First-principles data

We ran RPBE+U on zinc blende CuI (biaxial ε∥ = +1%, (111) plane) and found that its volume is 30.8 Å³/atom. As measured, unstrained CuI (F-43m) has a volume of 29.08 Å³/atom (diffraction).

We ran PET-MAD-S 1.6 (machine-learned potential) on double perovskite Rb2AgSbCl6 (biaxial ε∥ = -2.4%, (111) plane) and found that its volume is 29.4 Å³/atom.

We ran Stillinger-Weber (force field) on HgS in P63mc, #186 (biaxial ε∥ = -0.5%, (10-10) plane) and found that its volume is 25.0 Å³/atom. Experiment gives unstrained HgS (F-43m) a volume of 25.05 Å³/atom (diffraction).

When MgSnSb2 in R3m, #160 is calculated with DFT-PBEsol, the volume is 34.1 Å³/atom.

We ran DFT (LDA) on Co7Ge2Si2 in P3m1, #156 (biaxial ε∥ = +1%, (10-10) plane) and found that its volume is 11.2 Å³/atom.

We ran DFT (LDA) on MgGeO2 in Cm (at 2 GPa) and found that its volume is 11.2 Å³/atom.

We ran PET-OMAD-S (machine-learned potential) on ordered Ta0.375Nb0.625N in P3m1, #156 (uniaxial strain ∥ [0001]: +1.5%) and found that its volume is 10.8 Å³/atom.

We ran GFN1-xTB (tight binding) on Nb2Mo2S5Se3 in P3m1 (remark: doubtful: it relaxed to a cell whose proportions differ from the given one's by over 8%) and found that its volume is 17.6 Å³/atom.